## BC2NaO6 in #5
HSE06 results
calculated band gap: 7.82 eV

## As2HgRb4 in #166
r2SCAN+rVV10 results
bulk modulus B0: 16 GPa

## BaFe4InO7 in #44
r2SCAN+U results
atomic volume: 13.5 Å³ per atom

## Cl6Co2Cs7F5 in #123
r²SCAN results
calculated band gap: 1.84 eV

## F7SrTa in #11
r²SCAN results
magnetic moment per atom: 0.00 μ_B/atom

## ClFeO in #8, element: Fe
r2SCAN+U+V (U and V by linear response) results
r2SCAN+U+V max. site moment: 4.00 Bohr magnetons

## AlNi in #198
PBE results
atomic volume: 12.4 Å³ per atom
experiment: AlNi (Pm-3m): volume = 11.96 Å³/atom (diffraction)

## MgFe2As2 in Pmma
r²SCAN results
formation enthalpy: -0.25 eV per atom

## NbRh2Zn in #139
r²SCAN results
magnetic moment per atom: 0.00 μ_B/atom

## I4KTh in #15
HSE06 results
calculated band gap: 0.00 eV

## AsF2S2Sb in #26
HSE06 results
calculated band gap: 2.37 eV

## Hf2O7Yb3 in #36
HSE06 results
calculated minimum direct band gap: 2.19 eV
calculated electronic band gap Eg with SOC included: 1.63 eV
crystallographic density Dx: 10.04 g cm⁻³
decomposition energy (negative if stable): 11 meV atom⁻¹

## Cl4Cs2Pd in #12
HSEsol results
atomic volume: 34.8 Å³ per atom
experiment: Cl4Cs2Pd (P4/mmm): volume = 36.76 Å³/atom (diffraction)

## Nb2UZr2 in #166
PBE results
magnetic moment per atom: 0.00 μ_B/atom

## Cs2CdMnF6 in Fm-3m
r²SCAN results
atomic volume: 17.0 Å³ per atom

## Be3La2N2 in #65
r²SCAN results
bulk modulus B0: 94 GPa

## BHgO2 in #15
HSE06 results
calculated band gap: 3.52 eV

## LuAlO3 in Ia-3
HSE06 results
calculated band gap: 6.23 eV

## YScSeS in R3m
PBE results
bulk modulus B0: 85 GPa

## FeGa2Mn5 in #115
r2SCAN+rVV10 results
formation enthalpy: -0.16 eV per atom

## rock-salt SZn in #225
HSE06 results
formation enthalpy: -0.65 eV per atom
experiment: SZn (sphalerite, F-43m): formation enthalpy = -206 kJ/mol (298 K)

## NSbTi2 in #194
r²SCAN results
crystallographic density Dx: 6.63 g cm⁻³
decomposition energy (negative if stable): 103 meV atom⁻¹
cohesive energy: 5.33 eV per atom
electronic DOS g(EF): 0.46 per eV per atom

## AcPaO4 in C2/c, no spin
r²SCAN results
calculated band gap: 3.41 eV

## LaGeBr in P-3m1
vdW-DF-cx results
crystallographic density Dx: 5.57 g cm⁻³
decomposition energy (negative if stable): 60 meV atom⁻¹
electronic DOS g(EF): 0.39 per eV per atom

## ErNaS2 in #166
rev-vdW-DF2 results
remark: 4f moments left out
magnetic moment per atom: 0.00 μ_B/atom

## BiKSe2 in #15
r²SCAN results
atomic volume: 33.7 Å³ per atom
experiment: BiKSe2 (R-3m): volume = 30.22 Å³/atom (298 K, diffraction)

## K2CS3·2H2O in #1
r²SCAN results
atomic volume: 17.3 Å³ per atom

## CuNi3O6 in #146
r²SCAN results
formation enthalpy: -0.96 eV per atom

## O7Sc2Zr2 in #8
r²SCAN results
formation enthalpy: -3.75 eV per atom

## CuF6Fe in #148, start: HSE06
DFT (HSE06) results
bandgap of the HSE06 calculation used as input to G0W0: 3.06 eV

## Cl5Cs2NTc in #107
r2SCAN+rVV10 results
maximum local magnetic moment: 0.42 Bohr magnetons
spontaneous magnetization: 0.00 T
energy advantage of parallel spin alignment over the best alternative arrangement: -6 meV per magnetic atom

## Br3KV in #194
a test of r2SCAN+U+rVV10's magnetic order (no splitting calculated) results
HSE06-calculated average altermagnetic (AM) splitting of opposite-spin bands: 0.000 eV